Calculated properties

[DFT-PBEsol] hcp Zn (P63/mmc), at 12 GPa: lattice constant a = 2.526 Å, lattice constant c = 4.653 Å, density = 8.447 g/cm³, mean distance to the nearest neighbour = 2.526 Å, shortest distance from Zn to its first shell of neighbours = 2.526 Å, longest distance from Zn to its first shell of neighbours = 2.746 Å [measured: Zn (P63/mmc) at ambient pressure: density 7.133 g/cm³ (at STP); Zn (hcp, P63/mmc) at ambient pressure: a = 2.66, c = 4.937 Å]
[DFT-PBEsol] rock-salt zirconium(III) nitride, 10 GPa: lattice constant a = 4.500 Å, density = 7.669 g/cm³, mean distance to the nearest neighbour = 2.250 Å, shortest distance from Zr to its first shell of neighbours = 2.250 Å, longest distance from Zr to its first shell of neighbours = 2.250 Å, change in volume = -3.391 % [measured: ZrN (Fm-3m) at ambient pressure: density 7290 kg/m³ (theoretical pore-free density); ZrN (NaCl type (B1), Fm-3m) at ambient pressure: a = 4.62 Å]
[DFT-PBEsol] B2 ZnLu (Pm-3m, #221): lattice constant a = 3.434 Å, density = 9.852 g/cm³, mean distance to the nearest neighbour = 2.974 Å [measured: a = 3.491 Å (CsCl type, 298 K)]
[DFT-PBEsol] ZnBeSeTe (R3m, #160), -3% biaxial strain parallel to (0001): lattice constant a = 3.856 Å, lattice constant c = 19.74 Å, density = 5.505 g/cm³, mean distance to the nearest neighbour = 2.299 Å, shortest distance from Se to its first shell of neighbours = 2.203 Å, longest distance from Se to its first shell of neighbours = 2.405 Å
[DFT-r2SCAN] NaTl-type ZnLi (Fd-3m, #227): lattice constant a = 6.086 Å, density = 4.262 g/cm³, mean distance to the nearest neighbour = 2.635 Å [measured: a = 6.221 Å (NaTl type (B32))]
[DFT-PBEsol] antifluorite sodium monoxide: lattice constant a = 5.540 Å, density = 2.421 g/cm³, mean distance to the nearest neighbour = 2.399 Å [measured: a = 5.55 Å (295 K), density 2.36 g/cm³]
[DFT-PBEsol] beta-cobalt monoaluminide, 12 GPa: lattice constant a = 2.771 Å, density = 6.708 g/cm³, mean distance to the nearest neighbour = 2.399 Å, shortest distance from Al to its first shell of neighbours = 2.399 Å, longest distance from Al to its first shell of neighbours = 2.399 Å, change in volume = -5.341 % [measured: CoAl (CsCl type, Pm-3m) at ambient pressure: a = 2.86 Å; CoAl (Pm-3m) at ambient pressure: density 6.04 g/cm³]
[DFT-PBEsol] Al (Fm-3m): lattice constant a = 4.020 Å, density = 2.758 g/cm³, mean distance to the nearest neighbour = 2.843 Å, mean distance from Al to its 12 nearest neighbours = 2.843 Å [measured: a = 4.05 Å, density 2702 kg/m³ (300 K)]
[DFT-r2SCAN] θ-TaN (P-6m2), +1.5% uniaxial strain along [0001]: lattice constant a = 2.929 Å, lattice constant c = 2.928 Å, density = 14.88 g/cm³, mean distance to the nearest neighbour = 2.237 Å, shortest distance from Ta to its first shell of neighbours = 2.237 Å, longest distance from Ta to its first shell of neighbours = 2.237 Å [measured: unstrained TaN (WC type, P-6m2): a = 2.936, c = 2.886 Å; unstrained TaN (hexagonal, P-62m): density 14.1 g/cm³ (directly measured, not X-ray density)]
[DFT-r2SCAN] γ-copper monobromide (F-43m, #216): lattice constant a = 5.658 Å, density = 5.262 g/cm³, mean distance to the nearest neighbour = 2.450 Å [measured: a = 5.679 Å (γ, zincblende, 293 K), density 5.06 g/cm³ (sphalerite)]
[DFT-PBEsol] zinc-blende SiGe, 1.5 GPa: lattice constant a = 5.525 Å, density = 3.967 g/cm³, mean distance to the nearest neighbour = 2.392 Å, shortest distance from Si to its first shell of neighbours = 2.392 Å, longest distance from Si to its first shell of neighbours = 2.392 Å, change in volume = -1.744 %
[DFT-PBEsol] InGaN2 (P-4m2): lattice constant a = 3.339 Å, lattice constant c = 9.557 Å, density = 6.627 g/cm³, mean distance to the nearest neighbour = 2.033 Å
[DFT-PBEsol] otavite (CdCO3) (R-3c), at 3 GPa: lattice constant a = 4.944 Å, lattice constant c = 15.81 Å, density = 5.133 g/cm³, mean distance to the nearest neighbour = 1.488 Å, shortest distance from Cd to its first shell of neighbours = 2.273 Å, longest distance from Cd to its first shell of neighbours = 2.273 Å [measured: CdCO3 (hexagonal, R-3c) at ambient pressure: density 5.026 g/cm³; CdCO3 (otavite, R-3c) at ambient pressure: a = 4.912, c = 16.199 Å]
[DFT-PBEsol] WTaSi4 (Cmmm, #65): lattice constant a = 4.570 Å, lattice constant b = 7.967 Å, lattice constant c = 4.567 Å, density = 9.531 g/cm³, mean distance to the nearest neighbour = 2.641 Å
[DFT-PBEsol] cadmium monosulfide (CdS) (Cmc2_1, #36): lattice constant a = 4.130 Å, lattice constant b = 7.152 Å, lattice constant c = 6.721 Å, density = 4.834 g/cm³, mean distance to the nearest neighbour = 2.525 Å, mean distance from Cd to its 4 nearest neighbours = 2.526 Å [measured: CdS (hexagonal, P63mc): density 4.82 g/cm³ (298 K)]
[DFT-PBEsol] Al3Pt2 (P-3m1, #164): lattice constant a = 4.207 Å, lattice constant c = 5.178 Å, density = 9.856 g/cm³, mean distance to the nearest neighbour = 2.512 Å, shortest distance from Al to its first shell of neighbours = 2.497 Å, longest distance from Al to its first shell of neighbours = 3.041 Å [measured: a = 4.207, c = 5.173 Å (Ni2Al3 type, powder XRD with LaB6 standard); Al3Pt2 (phase not stated): density 9.862 g/cm³ (phase stable below 1794 K, X-ray)]
[DFT-PBEsol] hexagonal magnesium diboride: lattice constant a = 3.061 Å, lattice constant c = 3.507 Å, density = 2.680 g/cm³, mean distance to the nearest neighbour = 2.008 Å, shortest distance from Mg to its first shell of neighbours = 2.489 Å, longest distance from Mg to its first shell of neighbours = 2.489 Å [measured: a = 3.086, c = 3.522 Å (hexagonal), density 2.63 g/cm³ (hexagonal, theoretical density)]
[DFT-PBEsol] B19 IrW (Pmma, #51), -0.75% biaxial strain parallel to (001): lattice constant a = 4.408 Å, lattice constant b = 2.736 Å, lattice constant c = 4.831 Å, density = 21.44 g/cm³, mean distance to the nearest neighbour = 2.696 Å, shortest distance from W to its first shell of neighbours = 2.696 Å [measured: IrW (Pmma): a = 4.452, b = 2.76, c = 4.811 Å (diffraction, on the paper's own axes)]
[DFT-PBEsol] EuGe2-type calcium disilicide: lattice constant a = 3.866 Å, lattice constant c = 4.833 Å, density = 2.555 g/cm³, mean distance to the nearest neighbour = 2.588 Å [measured: a = 3.85, c = 5.2 Å (diffraction); CaSi2 (R-3m): density 2.5 g/cm³ (298 K)]
[DFT-PBEsol] cubic boron monoarsenide (F-43m, #216), +1.6% biaxial strain parallel to (111): lattice constant a = 4.814 Å, density = 5.106 g/cm³, mean distance to the nearest neighbour = 2.067 Å, shortest distance from As to its first shell of neighbours = 2.067 Å, longest distance from As to its first shell of neighbours = 2.090 Å, strain normal to the (111) plane = -0.365 % [measured: unstrained BAs (F-43m): a = 4.777 Å; unstrained BAs (zincblende, F-43m): density 5.22 g/cm³ (300 K)]
[DFT-PBEsol] AlB2-type NbB2 (P6/mmm): lattice constant a = 3.094 Å, lattice constant c = 3.291 Å, density = 6.970 g/cm³, mean distance to the nearest neighbour = 2.000 Å, mean distance from Nb to its 12 nearest neighbours = 2.429 Å [measured: a = 3.085, c = 3.311 Å (C32, B-rich), density 6.97 g/cm³ (hexagonal)]
[DFT-PBEsol] TiSiC2 (P-4m2, #115): lattice constant a = 3.168 Å, lattice constant c = 9.227 Å, density = 3.584 g/cm³, mean distance to the nearest neighbour = 1.938 Å, shortest distance from Si to its first shell of neighbours = 1.898 Å, longest distance from Si to its first shell of neighbours = 1.920 Å
[DFT-r2SCAN] SnSiO4 (I-4, #82), under uniaxial strain of -3.6% in the [001] direction: lattice constant a = 5.321 Å, lattice constant c = 7.499 Å, density = 3.297 g/cm³, mean distance to the nearest neighbour = 1.677 Å, shortest distance from Si to its first shell of neighbours = 1.625 Å, longest distance from Si to its first shell of neighbours = 1.625 Å
[DFT-PBEsol] antifluorite dipotassium selenide (Fm-3m, #225), 3 GPa: lattice constant a = 7.284 Å, density = 2.701 g/cm³, mean distance to the nearest neighbour = 3.154 Å, shortest distance from K to its first shell of neighbours = 3.154 Å, longest distance from K to its first shell of neighbours = 3.154 Å, change in volume = -12.03 % [measured: K2Se (Fm-3m) at ambient pressure: density 2.29 g/cm³; K2Se (antifluorite, Fm-3m) at ambient pressure: a = 7.676 Å]